{"compound": "orthorhombic AgYBaSSe2", "space_group": "Cmcm, orthorhombic", "method": "r²SCAN", "V/N [A^3/atom]": 26.1}
{"compound": "orthorhombic CoW3Mo2Ta6", "space_group": "Immm, orthorhombic", "method": "r2SCAN+rVV10", "V/N [A^3/atom]": 16.2}
{"compound": "monoclinic Ag2Ca3Ba2", "space_group": "C2/m, monoclinic", "method": "PET-MAD-S 1.6 (machine-learned potential)", "remark": "doubtful: it relaxed to a cell whose proportions differ from the given one's by over 8%", "V/N [A^3/atom]": 37.8}
{"compound": "cubic GaMn4Ti", "space_group": "F-43m, cubic", "method": "r²SCAN", "V/N [A^3/atom]": 12.1}
{"compound": "Zr8Fe3Pt", "space_group": "C222", "method": "MACE-MPA-0 (machine-learned potential)", "V/N [A^3/atom]": 19.3}
{"compound": "tetragonal Zn4AuAgTi2", "space_group": "P4/mmm, tetragonal", "method": "MACE-MPA-0 (machine-learned potential)", "V/N [A^3/atom]": 16.1}
{"compound": "rhombohedral Y2CI2", "space_group": "R-3m, rhombohedral", "method": "rVV10", "V/N [A^3/atom]": 27.4}
{"compound": "tetragonal Cu2Hf", "space_group": "I4/mmm, tetragonal", "method": "r²SCAN", "V/N [A^3/atom]": 14.8}
{"compound": "orthorhombic MgHg2O3", "space_group": "Cmc2_1, orthorhombic", "method": "r²SCAN", "V/N [A^3/atom]": 15.5}
{"compound": "orthorhombic NiY2BaO5", "space_group": "Immm, orthorhombic", "method": "MACE-MPA-0 (machine-learned potential)", "remark": "not the ground state", "V/N [A^3/atom]": 14.1, "experiment": "volume 13.63 Å³/atom (diffraction)"}
{"compound": "LaYSb", "space_group": "P4/nmm", "method": "SevenNet-l3i5 (machine-learned potential)", "V/N [A^3/atom]": 31.0}
{"compound": "cubic MoMgCaBaO6", "space_group": "F-43m, cubic", "method": "PBEsol", "V/N [A^3/atom]": 12.4}
{"compound": "cubic NiBe6O8", "space_group": "Fm-3m, cubic", "method": "HSE12", "V/N [A^3/atom]": 6.5}
{"compound": "tetragonal NdOI", "space_group": "P4/nmm, tetragonal", "method": "rev-vdW-DF2", "V/N [A^3/atom]": 24.6}
{"compound": "monoclinic Nb4Se3S3", "space_group": "Pm, monoclinic", "method": "PBEsol", "V/N [A^3/atom]": 18.5}
{"compound": "monoclinic Cu2MgSiSTe3", "space_group": "Cm, monoclinic", "method": "PBEsol", "V/N [A^3/atom]": 24.7}
{"compound": "monoclinic Al2Rh2Ge", "space_group": "C2/m, monoclinic", "method": "PET-OMat-S (machine-learned potential)", "V/N [A^3/atom]": 15.7}
{"compound": "monoclinic In3S4", "space_group": "C2/m, monoclinic", "method": "BEEF-vdW", "V/N [A^3/atom]": 24.2, "experiment": "In3S4 (Fd-3m): volume 22.02 Å³/atom (diffraction)"}
{"compound": "orthorhombic CdBeSe2", "space_group": "Pmc2_1, orthorhombic", "method": "SevenNet-l3i5 (machine-learned potential)", "V/N [A^3/atom]": 23.0}
{"compound": "rock-salt ZnO", "method": "r²SCAN", "V/N [A^3/atom]": 9.8, "experiment": "ZnO (P63mc): volume 11.90 Å³/atom (293 K, diffraction)"}
{"compound": "monoclinic CaSrSCl2", "space_group": "P2/m, monoclinic", "method": "PET-OMat-S+D3(BJ) (machine-learned potential)", "V/N [A^3/atom]": 27.2}
{"compound": "rhombohedral PbMgS2", "space_group": "R-3m, rhombohedral", "method": "PBEsol", "V/N [A^3/atom]": 21.5}
{"compound": "Cs2WBr6", "space_group": "Fm-3m", "method": "r2SCAN+D3(BJ)-ATM", "V/N [A^3/atom]": 33.5, "experiment": "volume 34.34 Å³/atom (diffraction)"}
{"compound": "monoclinic WNbTe4", "space_group": "Cm, monoclinic", "method": "rev-vdW-DF2", "V/N [A^3/atom]": 25.8}